MACE-MPA-0 (machine-learned potential) gives In7Te10 (space group R32) (+0.75% biaxial strain in the (0001) plane) an average volume per atom of 40 Å³ per atom. In experiments on unstrained In7Te10 (R32), the volume is 35.52 Å³/atom (diffraction).
HISS predicts that In6GaSb7 (space group R3) has an average volume per atom of 33 Å³ per atom.
PBEsol gives CoGaGe (space group Pnma) (-1.5% biaxial strain in the (001) plane) an average volume per atom of 14 Å³ per atom.
r2SCAN+D3(BJ) gives C12H8O4S4 (space group C2221) (-2.4% biaxial strain in the (001) plane) an average volume per atom of 10 Å³ per atom. In the lab, unstrained C12H8O4S4 (C2221) shows a volume of 11.22 Å³/atom (293 K, diffraction).
PBEsol gives Mn7Ge (space group Fm-3m) (remark: doubtful) an average volume per atom of 11 Å³ per atom.
SevenNet-0 (machine-learned potential) predicts that Ti5Pb3 (space group P63/mcm) has an average volume per atom of 20 Å³ per atom.
PBEsol predicts that Hg2Zn5S5Se2 (space group R3m) has an average volume per atom of 22 Å³ per atom.
r2SCAN predicts that IrPdNi4Ge4Si2 (space group I4mm) (+0.8% biaxial strain in the (100) plane) has an average volume per atom of 14 Å³ per atom.
PBEsol gives ZrTaCoNi3 (space group Cc) an average volume per atom of 13 Å³ per atom.
PBEsol gives Zr2MnRh (space group P4/mmm) (P4/mmm order with 33% unlike pairs) an average volume per atom of 16 Å³ per atom.
PET-OMat-S (machine-learned potential) predicts that CuInSe2 (space group C2/m) (P2/m order with 50% unlike pairs) has an average volume per atom of 21 Å³ per atom. In the lab, CuInSe2 (I-42d) shows a volume of 24.26 Å³/atom (diffraction).
r2SCAN gives C14 TiCr2 (-1.5% biaxial strain in the (10-10) plane) an average volume per atom of 13 Å³ per atom. In the lab, unstrained TiCr2 (P63/mmc) shows a volume of 14.05 Å³/atom (diffraction).